{"compound": "Cu2C2N2SeS", "space_group": "Pm", "method": "PET-OMat-S (machine-learned potential)", "volume [Å³/atom]": 19}
{"compound": "CoS2", "space_group": "Pa-3", "method": "CHGNet 0.3.0 (machine-learned potential)", "volume [Å³/atom]": 14, "measured": "volume 14.16 Å³/atom (295 K, diffraction)"}
{"compound": "LuCl2Br", "space_group": "C2/m, No. 12", "method": "optB88-vdW", "volume [Å³/atom]": 29}
{"compound": "CsK2CdF5", "space_group": "Immm, No. 71", "method": "r²SCAN", "volume [Å³/atom]": 20}
{"compound": "CaMg2CdSe4", "space_group": "I4/mmm, No. 139", "method": "PET-MAD-S 1.6 (machine-learned potential)", "volume [Å³/atom]": 23}
{"compound": "Ir3Te2", "space_group": "R32, No. 155", "method": "GGA-PBEsol", "volume [Å³/atom]": 20}
{"compound": "YSc3Ge8", "space_group": "C222, No. 21", "method": "MACE-MPA-0 (machine-learned potential)", "volume [Å³/atom]": 20}
{"compound": "hexagonal magnesium diboride", "method": "r²SCAN", "volume [Å³/atom]": 10, "measured": "volume 9.68 Å³/atom (diffraction)"}
{"compound": "Hf6HgBi2", "space_group": "P-62m", "method": "PET-OMAD-S (machine-learned potential)", "volume [Å³/atom]": 22}
{"compound": "Th2Al2C3", "space_group": "Pnnm, No. 58", "method": "r²SCAN", "volume [Å³/atom]": 16}
{"compound": "Ru2CuAl3", "space_group": "P4/nmm, No. 129", "method": "r²SCAN+SOC", "volume [Å³/atom]": 13}
{"compound": "HgZn4STe4", "space_group": "R3m", "method": "GGA-PBEsol", "volume [Å³/atom]": 27}